Computed values

Compound & Space group & Method & V/N [Å³ per atom] & measured \\
\hline
brucite Mg(OH)2 & P-3m1 & r2SCAN+D3 & 7.8 & volume = 8.20 Å³/atom (diffraction) \\
CaCu5-type LaNi5 & P6/mmm & vdW-DF3-opt2 & 14.0 & volume = 14.42 Å³/atom (diffraction) \\